Computed values

Compound  Space group  Functional  Remark  Result  observed
Mn4FeGe3 (manganese iron germanide)  P-31m  r²SCAN  -  largest atomic moment 3.45 μB; magnetisation 1.58 T; size of the spin polarisation at Fermi level 15 %; lead of parallel spins over the best other order 90 meV per magnetic atom  Mn0.8Fe0.2Ge0.6 (alloy, P63/mcm): saturation moment per atom 1.469 μB (saturation moment per metal atom)
Y4CoSe3 (yttrium cobalt selenide)  P2/c  r²SCAN  -  largest atomic moment 0.91 μB; magnetisation 0.00 T; lead of parallel spins over the best other order -155 meV per magnetic atom  -
La4CoSn intermetallic  F-43m  r²SCAN  the magnetic order is undecided  largest atomic moment 0.75 μB; magnetisation 0.02 T; size of the spin polarisation at Fermi level 2 %; lead of parallel spins over the best other order -2 meV per magnetic atom  -
RbOs2O6 (rubidium osmium oxide)  Fd-3m  r²SCAN  -  largest atomic moment 0.66 μB; magnetisation 0.00 T; size of the spin polarisation at Fermi level 0.00 %; lead of parallel spins over the best other order -63 meV per magnetic atom  -
V6AlGe (vanadium aluminum germanide)  Pm-3  r2SCAN+rVV10  the magnetic order is undecided  largest atomic moment 0.28 μB; magnetisation 0.26 T; size of the spin polarisation at Fermi level 24 %; lead of parallel spins over the best other order 4 meV per magnetic atom  -
Co3InSn2 intermetallic  P6/mmm  r²SCAN  -  largest atomic moment 1.21 μB; magnetisation 0.00 T; size of the spin polarisation at Fermi level 0.00 %; lead of parallel spins over the best other order -32 meV per magnetic atom  -
Co6InGe (cobalt indium germanide)  P4/mmm  r²SCAN  -  largest atomic moment 2.03 μB; magnetisation 1.126 T; size of the spin polarisation at Fermi level 37 %; lead of parallel spins over the best other order 89 meV per magnetic atom  -
Y3Zr2N4  P-3m1  r²SCAN  -  largest atomic moment 0.12 μB; magnetisation 0.00 T; size of the spin polarisation at Fermi level 0.00 %  -
Sc5Co2In4 intermetallic  Pbam  r²SCAN  -  largest atomic moment 1.03 μB; magnetisation 0.00 T; size of the spin polarisation at Fermi level 0.00 %; lead of parallel spins over the best other order -10 meV per magnetic atom  -
TaCo4Al3 intermetallic  I4/mmm  r²SCAN  -  largest atomic moment 0.77 μB; magnetisation 0.268 T; size of the spin polarisation at Fermi level 45 %; lead of parallel spins over the best other order 19 meV per magnetic atom  -
AuNpN  P4/nmm  r²SCAN  -  largest atomic moment 2.63 μB; magnetisation 0.64 T; size of the spin polarisation at Fermi level 89 %; lead of parallel spins over the best other order 85 meV per magnetic atom  -
CoZn3 intermetallic  P63/mmc  r²SCAN  -  largest atomic moment 1.50 μB; magnetisation 0.00 T; size of the spin polarisation at Fermi level 0.00 %; lead of parallel spins over the best other order -67 meV per magnetic atom  -
Zr2Fe intermetallic  I4/mcm  r²SCAN  -  largest atomic moment 2.26 μB; magnetisation 0.32 T; size of the spin polarisation at Fermi level 29 %; lead of parallel spins over the best other order 16 meV per magnetic atom  -
Ti6AlSn  P21/m  r²SCAN  -  largest atomic moment 0.86 μB; magnetisation 0.00 T; size of the spin polarisation at Fermi level 0.00 %  -
Y2Hf2N3 (yttrium hafnium nitride)  R-3m  r²SCAN  the magnetic order is undecided  largest atomic moment 0.07 μB; magnetisation 0.06 T; size of the spin polarisation at Fermi level 9 %  -
YCoC (yttrium cobalt carbide)  P42/mmc  r²SCAN  -  largest atomic moment 1.38 μB; magnetisation 0.00 T; size of the spin polarisation at Fermi level 0.00 %; lead of parallel spins over the best other order -67 meV per magnetic atom  -
Fe3Ir  P4/mmm  r²SCAN  -  largest atomic moment 3.13 μB; magnetisation 2.20 T; size of the spin polarisation at Fermi level 23 %; lead of parallel spins over the best other order 51.7 meV per magnetic atom  -
Co2CuGe2 (cobalt copper germanide)  Pmma  r²SCAN  -  largest atomic moment 0.76 μB; magnetisation 0.164 T; size of the spin polarisation at Fermi level 0.00 %; lead of parallel spins over the best other order 8 meV per magnetic atom  -
Co6AlSi  P4/mmm  r²SCAN  -  largest atomic moment 1.96 μB; magnetisation 1.20 T; size of the spin polarisation at Fermi level 21 %; lead of parallel spins over the best other order 147 meV per magnetic atom  -
lanthanum metal  Im-3m  r2SCAN+rVV10  the magnetic order is undecided  largest atomic moment 0.34 μB; magnetisation 0.17 T; size of the spin polarisation at Fermi level 35 %; lead of parallel spins over the best other order 19 meV per magnetic atom  -
full-Heusler Fe2MnSi  -  r²SCAN  -  largest atomic moment 2.76 μB; magnetisation 0.00 T; size of the spin polarisation at Fermi level 0.00 %; lead of parallel spins over the best other order -50 meV per magnetic atom  saturation moment per atom 0.44 μB (L2_1)
cementite (triiron carbide)  -  r²SCAN  -  largest atomic moment 2.45 μB; magnetisation 2.11 T; size of the spin polarisation at Fermi level 42 %; lead of parallel spins over the best other order 130 meV per magnetic atom  saturation magnetisation 1.24 T (cementite)
Ti6ZnIn intermetallic  P-6m2  r²SCAN  -  largest atomic moment 1.02 μB; magnetisation 0.00 T; size of the spin polarisation at Fermi level 0.00 %  -
VTe5 (vanadium telluride)  Cmcm  r2SCAN+rVV10  -  largest atomic moment 1.61 μB; magnetisation 0.00 T; size of the spin polarisation at Fermi level 0.00 %; lead of parallel spins over the best other order -10 meV per magnetic atom  -
Fe3Co2Al3  R3m  r²SCAN  -  largest atomic moment 2.89 μB; magnetisation 0.00 T; size of the spin polarisation at Fermi level 0.00 %; lead of parallel spins over the best other order -27 meV per magnetic atom  -
CuAl2-type iron distannide  -  r²SCAN  -  largest atomic moment 2.50 μB; magnetisation 0.00 T; size of the spin polarisation at Fermi level 0.00 %; lead of parallel spins over the best other order -63 meV per magnetic atom  ordered moment 1.6 μB (tetragonal, for Fe, neutron diffraction)